O interstitial in amorphous Ga-Zn-O (Ga:Zn = 1:1) (at a site where it rests at charge 0 as a peroxide ion, with O bonded to Ga at 1.98 Å, Zn at 2.15 Å, and O bonded to Ga at 1.92 Å, Zn at 1.98 Å, Zn at 2.15 Å, Fermi level at the conduction band minimum, against ½O2) was studied in DFT-r2SCAN (remark: a learned potential made the glass; not checked against measurements, and a related check on crystals missed; one site in one model), where its E_form, charge state 0 equals 0.87 eV and its E_form, charge state -2 equals -1.27 eV. Within LDA on rescaled PBEsol geometries, the (2 0 1) facet of cubic Al1 Ni1 [#221] (unreconstructed stepped surface with Al-terminated (100) terraces, edge termination favoured by PBEsol at midpoint chemical potentials, minimum coordination number 8 (on Al), Al-deficient by 0.5 atoms per period vs. bulk and terraces) (remark: not checked against measurements) is found to have a workfunction of 4.51 eV. Experiment gives Al1 Ni1 (CsCl structure (B2), Pm-3m) a work function of 4.81 eV ((110) face, photoemission low-energy cutoff). Within ωB97M-V/SMD//B3LYP-D4, the first intermediate in the aqueous cleavage of the Si-O bond of Si-OH at a corner of the cage Si4O6, whose other corners bear H (a cluster model of SiO2) by F⁻ (3 further explicit waters, etchant at 1 mol/L, associative path; at this point: adduct) is found to have a Wiberg index of the scissile Si–O bond to the leaving group of 0.72, an IAO partial charge of the central Si of 1.90 e, a charge of the departing O atom in the intrinsic atomic orbital basis of -0.86 e and a Si-F Wiberg bond order (new bond) of 0.51. Within DFT-PBEsol, the band of the rock of GeH3 bonded to Ge (2 modes per cell) at the reacting site after the step GeH4(g) → GeH3* + H* (at neighbouring atoms of two dimers in one row (bare Si and bare Ge)) on clean (2 × 1) Si(001) surface (slab model with a cell area of 2.4 nm²) (remark: the product may have lower forms) is found to have a mean harmonic wavenumber weighted by IR intensity of 443 cm-1. HF adsorbed on bare 4H-SiC(11-20) (coverage 0.93 per nm², reacted: split into F (on Si) and H (on C), 1 F-H bond opened) was studied in r2SCAN+rVV10, where its dispersion component of the adsorption energy from the nonlocal correlation functional equals -0.08 eV. Within optB88-vdW//rev-vdW-DF2, Al(CH₃)* → Al* + CH₃* on Rh(111) (remark: this method puts whole depositions too far uphill) is found to have an energy of reaction with all species adsorbed separately of 0.70 eV. Within ωB97M-V//ωB97X-D3(BJ), gaseous ZnCl(PH3) (name: chloro(phosphine)zinc) (remark: not checked against measurements) is found to have a first adiabatic ionization energy of 6.15 eV. Within rev-vdW-DF2, the C₂H₄/Ni(111) adsorption system (remark: this method missed its lab check on binding energies) is found to have a harmonic Gibbs free energy of adsorption at 10 Pa and 200 °C of 0.08 eV, a harmonic Gibbs free energy of adsorption at 10 Pa and 300 °C of 0.32 eV and a harmonic Gibbs free energy of adsorption at 10 Pa and 400 °C of 0.57 eV. Within DFT-PBEsol, Sc-substituted wurtzite AlN (25% cation-site substitution) ((0001) growth plane, +3% biaxial strain, one quasi-random Al₃₆Sc₁₂N₄₈ simulation cell, free of domain walls) (remark: not checked against measurements) is found to have an elastic modulus C11 of 285 GPa, an elastic modulus C12 of 126 GPa, an elastic modulus C13 of 126 GPa, an elastic modulus C33 of 146 GPa and an elastic modulus C44 of 119 GPa. Manganese on the tantalum sublattice at the γus configuration for (110) slip by 1/2[11̄1] in cubic Ta [#229] was studied in PBEsol on r2SCAN geometries (remark: not checked against measurements; this method finds another magnetic state), where its ΔE_seg (site adjacent to the fault plane, nearest position, negative = segregation favored) equals 0.028 eV. Within r2SCAN on r2SCAN+rVV10 geometries, one H2O molecule in Ga₂O₃ glass (remark: not checked against measurements; a learned potential made the glass; for the intact gas, which may also react with the glass; in some cells a lower site may be missing) is found to have a solution energy at the most stable site (relative to the free gas, negative if bound, median of 5 cells) of -0.59 eV. Within LAK on r2SCAN geometries, a Ga atom (bonded to 4 O; 3.27 Å from the defect) at interstitial H (charge -1; as H on metal; nearest metals Ga at 1.6 Å, Zn at 1.8 Å, Ga at 2.9 Å, Ga at 3.2 Å and Zn at 3.2 Å) in amorphous Ga-Zn oxide (Ga:Zn = 2:1) (remark: such values missed their lab check; a learned potential made the glass; usually not the lowest form at this charge; includes a lasting rearrangement of the glass) is found to have a C_Q(⁷¹Ga) of 18.2 MHz. LaNiIn [P-62m] (r2SCAN structure) was studied in LAK + Boltzmann transport with a constant mean free path (remark: the same calculation in r2SCAN missed its lab check; so anisotropic that a polycrystal's value can lie far from the mean), where its 1/(e·abs(mean RH)) at 295 K equals 2.21 ×10²² cm⁻³ and its Hall mobility per nanometre of carrier mean free path (T = 295 K) equals 1.69 cm²/(V s). Within ωB97M-V/SMD//B3LYP-D4, rupture of the Ti–O linkage of Ti(OH)₃-OTi(OH)₃ (a molecular model of TiO₂) in water on attack by HO₂⁻ (whose O–O linkage stays intact) (microsolvated by 3 extra waters, 1 mol/L etchant, metal binds the entering ligand first) (remark: this method missed its lab check; includes the metal's uptake of water; the metal may hold too few waters; forms with a further bridge, which can be much lower, were left out) is found to have an electronic energy of the third intermediate relative to the separated reactants (with the bond whole and a new group other than water on the metal) of -158.1 kJ/mol, an electronic energy of the fourth saddle point (hydrogen transfer) measured from the separated-reactant limit of -110.1 kJ/mol, an electronic energy of the fourth intermediate relative to the separated reactants (with the bond whole and a new group other than water on the metal) of -148.7 kJ/mol, an electronic energy of the 5th TS (Ti-O bond breaks) minus the sum of the electronic energies of the isolated reactants of -111.1 kJ/mol and an electronic energy of the exit-channel complex relative to the separated-reactant asymptote of -123.4 kJ/mol. the reaction MoF₅* + SiH₃* → MoF₄* + SiH₃F* on the Si-terminated tetragonal MoSi₂(112) surface was studied in harmonic transition-state theory on RPBE//rev-vdW-DF2 (remark: no saddle, as the path falls straight to the products; further bonds break past the saddle), where its log10 of the forward rate coefficient in s⁻¹ per surface site at 200 °C, for unit coverages of the reactants equals 4.6, its log10 of the forward rate coefficient in s⁻¹ per surface site at 300 °C, for unit coverages of the reactants equals 5.8, its log10 of the forward rate coefficient in s⁻¹ per surface site at 400 °C, for unit coverages of the reactants equals 6.7 and its log10(k_rev/s⁻¹) at 300 °C, per site at unit coverages equals 5.6. polar orthorhombic (Pca21) ZrO2 with Ca on 3.12% of the cation sites and compensating vacancies on 1.56% of the O sites (clamped to the polar phase's (001) plane at -3% biaxial strain, in its own lowest orientation, one quasi-random Zr31CaO63 cell) was studied in DFT (LDA) (remark: not checked against measurements), where its total energy difference with respect to the Pca2_1 ferroelectric film equals -61.5 meV per formula unit. the reaction of H₂O₂ with GeH₂(OH)(GeH₃) in water to give H₂O and GeH₂(OH)(OGeH₃) (undissociated solutes at 1 mol L⁻¹ in pure water, no explicit solvent molecules) was studied in PBE0-D3(BJ)/SMD//B3LYP-D4 (remark: checked against only a few measurements), where its Gibbs free energy of reaction at 25 °C equals -354.2 kJ/mol. Within HSE06 ΔSCF on r2SCAN+rVV10 geometries, a surface O atom (bonded to H and Zr, and to Si of the adsorbate; donating an H bond to I; 0.7 Å above the adsorbate-free surface's top heavy atom) beside reacted SiH2I2 (split into SiH2 (on O and Zr), I (on Zr) and I (with no bond to the surface)) on hydroxylated m-ZrO₂(1̄11) at a bridging OH coverage of 4.5 nm⁻² (coverage = 0.75/nm2) (remark: its lab check passed, but had no case like this; other products may be lower) is found to have a binding energy Eb of the oxygen 1s level with respect to the vacuum level of the surface without adsorbates (calibrated to one measured line) of 537.00 eV and an O 1s binding energy shift relative to the substrate peak of 2.37 eV. Within ωB97M-V//ωB97X-D3(BJ), gaseous B(PH3)⁻ (anion of: (phosphine)boron) is found to have a multiplicity of the most stable spin state of 3. vacant O site in amorphous In–Ga–Zn oxide (In:Ga:Zn = 1:2:1) (171-atom cell, configuration 8) was studied in HISS (remark: a learned potential made the glass; not checked against measurements; corrected for the glass's own relaxation), where its energy separation EC − ET for the +2/0 transition between the lowest-energy sites of the two charge states equals 0.47 eV. the gas-phase dissociative ionization e⁻ + WCl3Br2 → WCl2Br2 + Cl⁺ + 2 e⁻ was studied in ωB97M-V//ωB97X-D3(BJ) (remark: not checked against measurements), where its 0 K thermochemical limit for the reaction equals 15.58 eV. The reaction N-AlEt2* + N2H4 → N-AlEt(NHNH2)* + C2H6 (co-reactant's ligand exchange; following N-H* + AlEt3 → N-AlEt2* + C2H6; the grafted Al is bonded to one N and one NH2 of the surface) on AlN(101̄0) with Al-NH₂ and N-H surface groups, one on each top Al and N atom (0.93 nm² simulation cell) was studied in transition-state theory on r2SCAN+rVV10 (remark: this method missed its lab check on barriers), where its log10 k (s⁻¹) for barrier crossing from the adsorbed state, 100 °C equals -4.7, its log10 k (s⁻¹) for barrier crossing from the adsorbed state, 200 °C equals -1.1, its log10 k (s⁻¹) for barrier crossing from the adsorbed state, 300 °C equals 1.2 and its log10 k (s⁻¹) for barrier crossing from the adsorbed state, 400 °C equals 2.9. rutile TiO₂ with 2 Ti replaced by B and 1 oxygen vacancy in a supercell of 16 formula units (lowest in energy of the configurations sampled, zero-stress P1 structure, undistorted rutile axes a ≤ b, monodomain at 0 K with strain held fixed) was studied in DFT (LDA) (remark: the same calculation in r2SCAN+rVV10 missed its lab check; the cell is polar, so this may be a frozen ferroelectric's response; undoped rutile TiO2 comes out much too soft), where its orientationally averaged static dielectric constant equals 72.0, its static dielectric constant along a equals 64.3, its static permittivity in the b direction equals 72.0 and its static dielectric constant along c equals 79.9. Within r2SCAN+rVV10, TiCl₄ adsorption on chlorinated monoclinic HfO₂(1̄11) bearing 2.3 μ1-Cl and 6.9 μ2-Cl per nm² (molecular adsorbate, areal density 0.76 nm⁻²) (remark: not checked against measurements) is found to have a ΔE_ads (negative means binding) of -0.38 eV. Within r2SCAN+rVV10, magnesium- and titanium-codoped wurtzite Al₀.₆₇Sc₀.₃₃N, with 4.17% and 4.17% of cation sites occupied, respectively (zero external stress, random alloy modelled by one Al₂₈Sc₁₆Ti₂Mg₂N₄₈ SQS) is found to have a mass density of 3.401 g/cm³, an effective polar phonon frequency perpendicular to the c axis of 606 cm-1 and an effective polar phonon frequency parallel to c of 478 cm-1. Within rev-vdW-DF2//r2SCAN+rVV10, an inhibitor layer of CF3COOH (bound by CF3COOH → C2OF3* + O* + ½ H2) on W(110) (clean surface) (1.48 nm² periodic slab model) (remark: r2SCAN+rVV10 missed its lab check on layers' densities and losses; the first product reacted further) is found to have a ΔE_rxn per added molecule, 0 → 0.7 nm⁻² of -4.06 eV, a ΔE_rxn per added molecule, 0.7 → 1.3 nm⁻² of -4.18 eV, a ΔE_rxn per added molecule, 1.3 → 2 nm⁻² of -3.98 eV, a ΔE_rxn per added molecule, 2 → 2.7 nm⁻² of -3.32 eV, a ΔE_rxn per added molecule, 2.7 → 3.4 nm⁻² of -3.21 eV and a ΔE_rxn per added molecule, 3.4 → 4 nm⁻² of -1.94 eV. the first intermediate in the aqueous cleavage of the Si-N bond of Si(OH)3-NHSiH3 (a cluster model of silicon nitride) by F⁻ (1 further explicit water, etchant at 1 mol/L, associative path; at this point: adduct) was studied in ωB97M-V/SMD//B3LYP-D4, where its Wiberg index of the scissile Si–N bond to the leaving group equals 0.72, its IAO partial charge of the central Si equals 1.86 e, its charge of the departing N atom in the intrinsic atomic orbital basis equals -1.19 e and its Si-F Wiberg bond order (new bond) equals 0.42. A freestanding 1.25-nm-thick (001)-oriented thin film of orthorhombic Si1 Ti1 [#62] (20 atomic layers thick, each surface Si/Ti-terminated and cut 1.13 Å above the underlying Si/Ti layer, T = 300 K, current in the [010] direction) was studied in RPBE on rescaled r2SCAN geometries (remark: not checked against measurements), where its conductance per unit width in the ballistic limit equals 5.62 G₀/nm, its area-specific ballistic conductance G_bal/A equals 0.345 ×10¹⁵ S/m², its ballistic conductance per unit area relative to bulk equals 1.37 and its bulk-normalized conductivity (CRTA, same τ as bulk) equals 0.923. Interstitial H in HfSiO4 [I41/amd] (charge +1, C1 symmetry, local vibrational mode: the 3rd highest of 4, a bend or wag of H across its bond to O, in a phonon gap) was studied in DFT-r2SCAN (remark: its lab check passed, but had no case like this), where its harmonic isotopic shift on replacing ¹⁶O with ¹⁸O at a site 1.00 Å from the defect's H equals -4.4 cm-1. Within ωB97X-D3(BJ), gaseous Ta(OMe)2 (name: dimethoxotantalum) (remark: a ground state's spin is unsure) is found to have a Ta–O distance (center to ligand) of 1.867 Å and an angle subtended at Ta by two O atoms of 179 deg. An O atom (neighbours Zn at 1.95 Å (which has 4 O), In at 2.07 Å (6 O), In at 2.12 Å (5 O); 2.42 Å from the defect) at an O vacancy holding two H (charge +1; as two H on metals; the missing O was bonded to 3 In and 1 Zn; nearest metals In at 2.0 Å, Zn at 2.1 Å, In at 2.3 Å, In at 2.5 Å and Zn at 3.6 Å) in amorphous In-Ga-Zn oxide (In:Ga:Zn = 2:1:2) was studied in HSE06 on r2SCAN geometries (remark: a learned potential made the glass; the structure isn't a minimum in HSE06; this form is never the stable one in HSE06), where its contact hyperfine parameter for O-17 equals -21.2 MHz, its smallest-magnitude principal value of the ¹⁷O hyperfine tensor equals 1.0 MHz, its intermediate-magnitude principal component of the oxygen-17 hyperfine interaction equals 1.4 MHz and its principal ¹⁷O hyperfine coupling constant of largest magnitude equals -66.0 MHz. Within DFT-r2SCAN, an O atom (bonded to 1 In and 3 Zn; 2.85 Å from the defect) at interstitial H (charge -1; as H on metal; nearest metals Zn at 1.6 Å, Zn at 1.9 Å, Zn at 2.4 Å, Zn at 2.4 Å and Zn at 2.9 Å) in non-crystalline In-Zn oxide of metal composition In:Zn = 1:5 (remark: such values missed their lab check; a learned potential made the glass; usually not the lowest form at this charge) is found to have a ¹⁷O quadrupole coupling constant (C_Q) of -2.73 MHz and an electric field gradient asymmetry parameter of 0.62.